Simulation summary

Experimentally, SbO(AsO4) (P212121) has a volume of 14.04 Å³/atom (diffraction). r²SCAN+rVV10 predicts that SbO(AsO4) (C2/c) has a volume of 13.2 Å³ per atom. DFT-PBE gives the (001) surface of CaCoSi (P4/nmm) (no spin) a surface energy of 0.42 J/m². DFT-r2SCAN predicts that ThGdCN (P4/mmm, No. 123) has a formation energy of -1.06 eV per atom. r²SCAN+D4 gives As2Se (Cmcm, No. 63) a magnetic moment of 0.00 μB per atom. DFT-r2SCAN gives GaPd2Pr (Pnma, No. 62) (remark: 4f moments left out) a magnetic moment of 0.00 μB per atom. r²SCAN, with faces that PET-OMat relaxed and DFT didn't predicts that CsCl-type GaIr (Pm-3m, No. 221) (face: (1 0 0)) has a formation energy of a 5 nm particle, from slabs that a learned potential alone relaxed of -0.312 eV per atom. DFT-r2SCAN predicts that Al6LaBa (P4/nmm, No. 129) has a calculated band gap of 0.00 eV. VASP (PBEsol with hybrid band edges) gives Si, doped with 10^19.71 cm⁻³ Ga, grown at 1200 °C a log10 of the holes per cm³ of 19.71, a log10 of the compensating charge per cm³ of 15.25 and a supersaturation of -0.185 eV.